First-principles data

| Compound | Symmetry | System | expt. | Method | Remark | Magnetic moment [Bohr magnetons per atom] |
|---|---|---|---|---|---|---|
| CrFeHgZn | P4mm | at 2 GPa | - | MS2 | not the ground state | 1.45 |
| trigonal Ir2Co | P-3m1 | - | - | GGA-PBE | - | 0.53 |
| monoclinic Mn2K2O3F2 | C2/m | - | - | PBE+U | - | 0.89 |
| hexagonal NiFe11 | P-6m2 | - | - | GGA-PBE | doubtful | 0.22 |
| rhombohedral NiBr3 | R-3 | - | - | rev-vdW-DF2 | - | 0.25 |
| YFe3GaBi | P-6m2 | on the lattice of YRu3GaBi | - | GGA-PBEsol | doubtful | 1.06 |
| MnGaAlO4 | Imma | - | - | r²SCAN | - | 0.00 |
| FeCo2Sn3 | Cmmm | -1% uniaxial strain along [100] | - | GGA-PBE | - | 0.27 |
| cubic AgCrK2Br6 | Fm-3m | - | - | revPBE | - | 0.30 |
| rhombohedral PdFe3 | R-3m | in the Fe3Co lattice | - | LDA | - | 1.61 |
| orthorhombic NbVO4 | Cmmm | -4.5% uniaxial deformation along [100], cell otherwise fixed | - | HSE | - | 0.33 |
| orthorhombic Mn3B2HfO8 | Pmc21 | - | - | PBE+U | - | 0.36 |
| rhombohedral Bi2CoGeO6 | R3 | -0.75% isotropic strain within the (0001) plane | - | LDA | - | 0.30 |
| tetragonal RuCePO | P4/nmm | pressurized to 20 GPa | RuCePO (tetragonal ZrCuSiAs type, P4/nmm) at ambient pressure: saturation moment per atom 0.3 μB (single crystal, in a saturating field, in the basal plane, magnetization) | r2SCAN+rVV10 | - | 0.15 |
| monoclinic Ta6FePb2O18 | Cm | - | - | PBE+U | - | 0.15 |
| orthorhombic IrCoGeSi | Pmm2 | - | - | WC | - | 0.15 |
| rhombohedral Ti2NiMgO6 | R3 | - | - | HSE | - | 0.20 |
| Mn3AsC | Pm-3m | - | - | revTPSS | not the ground state | 0.56 |
| rhombohedral PdCo | R-3m | pressurized to 6 GPa | PdCo (phase not stated) at ambient pressure: saturation moment per atom 1.16 μB | GGA-PBEsol | - | 1.07 |
| tetragonal Ni6PtFe | P4/mmm | - | - | GGA-PBE | - | 0.84 |
| FePtB2 | Amm2 | - | - | r²SCAN | - | 0.41 |
| hexagonal Bi5ZrGd3 | P63/mcm | - | - | PBE+U | - | 0.79 |
| Ba4EuTi2N6 | P-1 | - | - | PBE+U | - | 0.54 |
| cubic MnTiSr2O6 | Fm-3m | - | - | r²SCAN | - | 0.30 |